Computed values

Ga3Al3N5P [Pmm2], -1% uniaxial strain along [010] by PBEsol => cell volume per atom 12.1 Å³ per atom
trigonal AlAsSiS [P3m1] by HSE06+D3 => cell length a 3.628 Å, lattice parameter c 8.027 Å, crystallographic density D_x 2.940 g/cm^3, ⟨d_NN⟩ 2.338 Å, minimum distance from Al to its nearest neighbors 2.313 Å, first-shell Al bond distance (max.) 2.427 Å
orthorhombic CuBi [Pmma], under biaxial strain of +1% in the (001) plane by rev-vdW-DF2 (remark: doubtful) => DOS within ~0.2 eV of E_F 0.363 states/eV per atom
monoclinic Ti4Se3S [C2] by revTPSS (remark: doubtful: it includes the strain energy of another functional's geometry) => formation energy per atom -1.32 eV atom⁻¹
orthorhombic Co5CuTi6 [Cmmm], under biaxial strain of +2% in the (100) plane by PBEsol => DOS within ~0.4 eV of E_F 1.141 states/eV per atom, degree of spin polarisation around E_F 9.26 %, maximum local spin moment 0.736 μ_B, E(ε) − E(0) 7.496 meV/atom, average in-plane normal stress (+ tensile, − compressive) 4.631 GPa
rhombohedral Mg2YSbO6 [R3] by rSCAN => formation energy per atom -2.83 eV atom⁻¹
MoAlOF2 [P4/mmm], on the lattice of MoInOF2 by MS0 => DOS within ~0.2 eV of E_F 0.379 states/eV per atom, degree of spin polarisation around E_F -32.63 %
tetragonal MoRhNi2 [P4/mmm] by PET-OMat-S (machine-learned potential) => cell volume per atom 12.8 Å³ per atom
tetragonal Ta8Ru3In [P4/mmm] by r2SCAN+SOC => DOS within ~0.4 eV of E_F 0.814 states/eV per atom
Pb2OSe [P4/nmm] by PBEsol => directional harmonic mean hole mass ⟨1/m_h*⟩⁻¹ 0.694 m₀
Rh4LiGaGe2 [P4/mmm], on the lattice of Co4LiGaGe2 by SCAN => DOS within ~0.2 eV of E_F 0.287 states/eV per atom
tetragonal BaSr2Ca3 [P4/mmm], under biaxial strain of -2% in the (100) plane by r2SCAN+D3(BJ) => cell volume per atom 49.8 Å³ per atom
monoclinic Cu2ZnSnS4 [C2] by GW (G₀W₀@r2SCAN) => theoretical E_g 0.70 eV
tetragonal BaCuPSe4 [I-4] by SevenNet-l3i5 (machine-learned potential) => formation energy per atom -0.70 eV atom⁻¹
PtSi4 [Ccce], at 2.5 GPa by HSE12s => theoretical E_g 0.00 eV
hexagonal NbC [P-6m2] by OFR2 => theoretical E_g 0.00 eV [experiment: NbC (phase not stated): band gap = 0 eV (a metal, no gap)]
B1 YN, +2% [001] uniaxial strain by PBE0 => theoretical smallest valence-to-conduction band gap at the same k-point 2.213 eV [experiment: unstrained YN (Fm-3m): smallest direct gap = 1.45 eV (powder, optical absorption edge)]
cubic Cs2InBiBr6 [Fm-3m], +2% biaxial (001) strain at constant perpendicular cell length by evGW0@PBEsol => theoretical E_g 1.99 eV
Cr4NiGaC2 [P-6m2], +0.75% uniaxial strain along [11-20] by PET-OMat-S (machine-learned potential) => E(ε) − E(0) 0.514 meV/atom, uniaxial stress (tension positive) 2.035 GPa
C6H6O7 [P212121], at 0.5 GPa by r2SCAN+D3(BJ) (remark: doubtful) => electron effective mass 5.44 m₀
tetragonal Be2CdZnSe4 [I-42m] by vdW-DF2 => directional harmonic mean hole mass ⟨1/m_h*⟩⁻¹ 0.292 m₀
hexagonal TaNbPd6 [P-6m2], under biaxial strain of -2% in the (11-20) plane by r²SCAN => cell length a 5.450 Å, lattice parameter c 4.555 Å, crystallographic density D_x 12.69 g/cm^3, ⟨d_NN⟩ 2.711 Å, minimum distance from Pd to its nearest neighbors 2.707 Å, first-shell Pd bond distance (max.) 2.845 Å
orthorhombic NiZn2O4 [Imma], under biaxial strain of -2.25% in the (010) plane by r²SCAN => cell length a 5.630 Å, lattice constant b 5.909 Å, lattice parameter c 8.326 Å, crystallographic density D_x 6.077 g/cm^3, ⟨d_NN⟩ 1.901 Å, minimum distance from Ni to its nearest neighbors 1.852 Å
hexagonal LiTaO2 [P63/mmc] by r²SCAN => theoretical E_g 2.11 eV